First-principles data

Q: What does PBEsol give for Al2GaP2As in I-4m2?
A: The theoretical density is 3.412 g/cc, the mean nearest-neighbor separation is 2.384 Å, the unit cell dimension a is 3.909 Å, the lattice parameter c is 16.60 Å and the mean distance between the aluminum site and the 4 closest atoms is 2.405 Å.

Task: estimate the LDA result for Pt (under 5 GPa).
Answer: near-Fermi-level density of states (DOS, window half-width ≈ 0.2 eV) 1.696 states/eV per atom and mean magnitude of the group velocity on the Fermi surface 4.514 10⁵ m/s

Task: estimate the PBEsol result for LaMg2 in Fd-3m.
Answer: volume per atom 27 Å^3/atom
In the lab, it shows a volume of 28.27 Å³/atom (diffraction).

Task: estimate the PBEsol result for TiNb2N3 in P-6m2.
Answer: c33 799.3 GPa, c44 168.5 GPa, Drude plasma energy ħω_p averaged over directions 2.752 eV, ħω_p,ab 3.233 eV, c-axis Drude plasma frequency 1.345 eV and direction-averaged ρλ 20.16 10⁻¹⁶ Ω m²

Q: What does GLLB-SC give for ZnO (-2.25% biaxial (0001) strain at constant perpendicular cell length)?
A: The hole effective mass m_h* harmonically averaged over directions is 0.712 m_0.
Experimentally, unstrained ZnO (P63mc) has a hole mass of 0.59 m_e (overall value).

Task: estimate the optB86b-vdW result for body-centered cubic Ag.
Answer: mean magnitude of the group velocity on the Fermi surface 13.76 10⁵ m/s and ΔE vs. FCC 37.72 meV/atom

Q: What does r2SCAN give for AuCu3-type YIn3 in Pm-3m (under biaxial strain of +1.5% in the (001) plane)?
A: The near-Fermi-level density of states (DOS, window half-width ≈ 0.2 eV) is 0.423 states/eV per atom, the mean magnitude of the group velocity on the Fermi surface is 7.594 10⁵ m/s, the Drude plasma energy ħω_p averaged over directions is 6.350 eV, the ħω_p,ab is 6.169 eV, the c-axis Drude plasma frequency is 6.697 eV and the direction-averaged ρλ is 11.97 10⁻¹⁶ Ω m².

Task: estimate the PET-MAD-S 1.6 (machine-learned potential) result for ordered In0.5Al0.5N in R3m (under biaxial strain of -1% in the (0001) plane).
Answer: E_strain 2.984 meV/atom and average of the two in-plane principal stresses (tension taken as positive) -3.768 GPa